DFT results

HSE predicts that MgCdZnAs2 (P3m1) has a theoretical band gap of 0.88 eV. HSE predicts that Li2Te (Pnma) has a theoretical band gap of 3.11 eV. HSE gives GeI<sub>2</sub>Br<sub>2</sub> (F-43m) a theoretical band gap of 1.88 eV. HSE predicts that InI<sub>3</sub> (P-3) has a theoretical band gap of 1.91 eV. In experiments on InI3 (P21/c), the optical gap is 2.71 eV (from a Tauc plot for indirect transitions, at an unstated temperature, by diffuse reflectance, on a powder). HSE predicts that Mg<sub>2</sub>W<sub>3</sub>O<sub>8</sub> (Cm) has a theoretical band gap of 2.15 eV. r²SCAN predicts that Co3Cu (Pm-3m) has a theoretical band gap of 0.00 eV. HSE gives CsAl<sub>2</sub>TaO<sub>6</sub> (I4<sub>1</sub>/a) a theoretical band gap of 5.44 eV. HSE predicts that ordered ZnSb<sub>0.5</sub>As<sub>0.5</sub> (Pca2<sub>1</sub>) has a theoretical band gap of 0.50 eV. HSE gives CsSi<sub>8</sub>H (P2<sub>1</sub>/m) a theoretical band gap of 0.92 eV. HSE predicts that Na<sub>4</sub>Al<sub>3</sub>Ge<sub>3</sub>O<sub>12</sub>I (P-43n) has a theoretical band gap of 4.85 eV. HSE predicts that ErScZr<sub>2</sub>Ru<sub>4</sub> (P4/mmm) (remark: 4f levels left out) has a theoretical band gap of 0.00 eV. HSE predicts that NbTe<sub>3</sub>I (C2/c) has a theoretical band gap of 1.02 eV.